According to DFT (PBEsol), LiCu3Al4O8 [C2, No. 5] (-0.5% biaxial strain in the (010) plane) has a cell volume per atom of 11.2 Å³/atom.

At the PET-OMat-S (machine-learned potential) level, Zr2NbRu3Si3 [Amm2, No. 38] (remark: without LO-TO splitting) shows a highest phonon wavenumber at q = 0 (without LO–TO splitting) of 395 1/cm.

At the PET-MAD-S 1.6 (machine-learned potential) level, B2NP [P3m1, No. 156] (+1% biaxial strain in the (11-20) plane) shows a softest optical mode frequency at q = 0 (negative if unstable) of 302.4 1/cm.

According to DFT (PBEsol), ordered Cd0.5Zn0.5S [P-6m2, No. 187] (started as Amm2) has a formation enthalpy of -0.52 eV per atom.

According to DFT-LDA, Sr3ZrTi2O9 [P-3m1, No. 164] (-3% uniaxial strain along [0001]) has an orientationally averaged effective hole mass (harmonic average) of 1.159 m₀, an E_strained − E_unstrained of 8.927 meV atom⁻¹ and a stress along the uniaxial loading direction (positive for tension) of -7.675 GPa.

At the MACE-MPA-0 (machine-learned potential) level, Mg2CdZn5O8 [Cm, No. 8] (+0.5% biaxial strain in the (001) plane) shows a cell volume per atom of 12.9 Å³/atom.

At the PBE+D3(BJ) level, BaO [P4/nmm, No. 129] shows a softest optical mode frequency at q = 0 (negative if unstable) of 115.7 1/cm.

At the DFT (PBE) level, NbMoN2 [P-3m1, No. 164] shows a softest optical mode frequency at q = 0 (negative if unstable) of 188.1 1/cm.

At the DFT (PBE) level, Ga2AlSb3 [Imm2] (at 4.5 GPa) shows a cell volume per atom of 27.8 Å³/atom.

According to HSE06@PBE, PbTa2O6 [R3, No. 146] has a calculated band gap of 4.74 eV.

According to DFT (PBEsol), antiperovskite CdCNi3 [Pm-3m] has a cell volume per atom of 11.1 Å³/atom.

At the PBE+U level, KSbCrO4 [R-3, No. 148] shows a cell volume per atom of 17.0 Å³/atom.

According to DFT (PBE), Lu3Ni2Ge2 [Pbcm, No. 57] has a calculated lowest unoccupied minus highest occupied band energy on the Brillouin-zone sampling grid (can exceed the band gap, 0 if smaller than 0.1 eV) of 0.00 eV.

At the WC level, ordered Sn0.5Ge0.5 [P63/mmc, No. 194] shows a polycrystalline shear wave velocity of 1.606 km/s and a Debye temperature from elastic constants of 185.2 K.

According to PW91, TaNb2C3 [Immm, No. 71] (-3.6% biaxial strain in the (100) plane) has a calculated band gap of 0.00 eV.

In the lab, KNbO3 (orthorhombic perovskite, Amm2) shows a formation enthalpy of -1336 kJ/mol (powder, 298 K, oxide melt solution calorimetry with thermochemical cycle). According to DFT (PBE), KNbO3 [P4mm, No. 99] has a formation enthalpy of -2.56 eV per atom.

At the DFT (PBE) level, V3WO8 [P2/m, No. 10] shows a calculated band gap of 0.00 eV.

According to DFT (PBEsol), Al2AsSb [Pmn21] (remark: without LO-TO splitting) has a highest phonon wavenumber at q = 0 (without LO–TO splitting) of 359 1/cm.

At the r²SCAN+rVV10 level, NbWMo2S8 [Pmm2, No. 25] shows a density of states N(E) averaged over approximately E_F ± 0.4 eV of 0.274 states/eV per atom.

According to DFT (PBE), a sheet of HfTiSe2Te2 (on the lattice of HfZrSe2Te2) has an average nearest-neighbor distance ⟨d_NN⟩ of 2.692 Å, a vertical distance between the top and bottom atoms of 3.247 Å and an average nearest-neighbor distance at the 6-coordinate Ti site of 2.723 Å.

At the r2SCAN meta-GGA level, B2 LaMg (remark: without LO-TO splitting) shows a highest phonon wavenumber at q = 0 (without LO–TO splitting) of 201 1/cm.

According to AM05, Sb2V2P3Cl3 [Pmm2, No. 25] (at 0.5 GPa) has a net spin moment of 0.38 μ_B/atom.

According to RPBE, InAu2PbSn2 [R3m, No. 160] has a calculated band gap of 0.00 eV.

At the revPBE level, NiSbSe4 [P2/m, No. 10] shows a calculated band gap of 0.00 eV.